Simulation summary

Calculations on GdMnO3 (space group Pnma) with BLYP yield a Gd spin magnetic moment m_s of 6.80 μ_B and a Mn spin magnetic moment m_s of 3.03 μ_B.
With DFT-PBE, we obtain for Rh2Gd (space group Fd-3m, #227) a Gd spin magnetic moment m_s of 6.98 μ_B.
In the lab, Gd (P63/mmc) shows an ordered moment of 6.44 μB (single crystal, for Gd, local 4f moment by spin density integration, below saturation at unstated measurement temperature, excludes conduction electron polarization, polarized neutron diffraction). With hybrid DFT (HSE06), we obtain for hcp Gd (space group P63/mmc) a Gd spin magnetic moment m_s of 7.56 μ_B.
With HSEsol, we obtain for GdAl2 (space group Fd-3m) a Gd spin magnetic moment m_s of 7.25 μ_B.
With r²SCAN+rVV10, we obtain for Gd2Ba3P4S16 (space group Pbcn, #60) a Gd spin magnetic moment m_s of 6.97 μ_B.
Calculations on scheelite lithium gadolinium fluoride with HSE06+D3 yield a Gd spin magnetic moment m_s of 6.87 μ_B.
Calculations on PdGd (space group Cmcm, #63) with PBE+D3 yield a Gd spin magnetic moment m_s of 6.97 μ_B.
Calculations on Ca4GdO(BO3)3 (GdCOB) (space group Cm, #8) with optB88-vdW yield a Gd spin magnetic moment m_s of 6.78 μ_B.
Calculations on GdIr2 (space group Fd-3m) with r²SCAN+rVV10 yield a Gd spin magnetic moment m_s of 7.11 μ_B.
Calculations on GdPt2 (space group Fd-3m) with HSEsol yield a Gd spin magnetic moment m_s of 7.08 μ_B.
With revPBE, we obtain for NaCl-type gadolinium arsenide a Gd spin magnetic moment m_s of 6.95 μ_B.
With LAK, we obtain for CaC2-type gadolinium dicarbide a Gd spin magnetic moment m_s of 6.98 μ_B.
With PBE+D3, we obtain for K3GdF6 (space group P21/c) a Gd spin magnetic moment m_s of 6.78 μ_B.
With r²SCAN+rVV10, we obtain for double perovskite barium gadolinium niobate (space group I4/m, #87) a Gd spin magnetic moment m_s of 6.83 μ_B.
As measured, GdB6 (Pm-3m) has an ordered moment of 6.9 μB (for Gd, neutron diffraction). Calculations on GdB6 (gadolinium hexaboride) (space group Pm-3m, #221) with LAK yield a Gd spin magnetic moment m_s of 7.00 μ_B.
Calculations on Gd2CuO4 (gadolinium cuprate) (space group I4/mmm, #139) with r²SCANh yield a Gd spin magnetic moment m_s of 6.87 μ_B and a Cu spin magnetic moment m_s of 0.61 μ_B.
Calculations on GdFe3(BO3)4 (space group R32) with vdW-DF3-opt2 yield a Gd spin magnetic moment m_s of 6.81 μ_B and a Fe spin magnetic moment m_s of 3.75 μ_B.
With DFT-PBEsol, we obtain for Gd2O3 (gadolinium oxide) (space group Ia-3, #206) a Gd spin magnetic moment m_s of 6.78 μ_B.
When NiGd (Cmcm) is measured, the ordered moment is 0.12 μB (for Ni, roughly, spin and orbital parts together, opposite to the Gd moments, at 25 K, by x-ray magnetic circular dichroism, on a polycrystal). Calculations on NiGd (space group Cmcm, #63) with PBE0 yield a Gd spin magnetic moment m_s of 7.17 μ_B and a Ni spin magnetic moment m_s of 0.19 μ_B.
Calculations on GdRu2 (space group P63/mmc) with revPBE yield a Gd spin magnetic moment m_s of 7.00 μ_B and a Ru spin magnetic moment m_s of 0.19 μ_B.
Calculations on GdAg2 (space group I4/mmm) with optB86b-vdW yield a Gd spin magnetic moment m_s of 6.99 μ_B.
With DFT (r2SCAN), we obtain for Gd5Si3 (space group P6_3/mcm, #193) a Gd spin magnetic moment m_s of 7.32 μ_B.
Calculations on ZnGdCsTe3 (space group Cmcm, #63) with B3LYP yield a Gd spin magnetic moment m_s of 7.03 μ_B.
Calculations on Pd3Gd (space group Pm-3m, #221) with vdW-DF2 yield a Gd spin magnetic moment m_s of 6.94 μ_B.